C9H9BrO3 (P21): theory against experiment

Volume: calculated: r2SCAN+rVV10 10.16 Å³/atom | measured: 11.11 Å³/atom (298 K, diffraction)